| crystal | symmetry | measured | theory | atomic volume [Å³ per atom] |
|---|---|---|---|---|
| CdIBr | R3m, #160 | - | r²SCAN+D4 | 33 |
| Ba<sub>2</sub>InS<sub>3</sub>Cl | Cmc2<sub>1</sub>, #36 | - | r2SCAN | 32 |
| KTaSe<sub>3</sub> | Cmc2<sub>1</sub>, #36 | - | HSE06 | 29 |
| Zr<sub>3</sub>Zn | Pm-3m, #221 | - | PBE | 21 |
| SrRu<sub>2</sub>P<sub>2</sub> | I4/mmm, #139 | - | r2SCAN | 18 |
| CsBF<sub>4</sub> (cesium tetrafluoroborate) | Pnma, #62 | volume = 18.12 Å³/atom (diffraction) | r2SCAN | 18 |
| YPaBr<sub>8</sub> | Cm, #8 | - | r²SCAN+rVV10 | 33 |
| ScRhBi | P-62m, #189 | - | r2SCAN | 20 |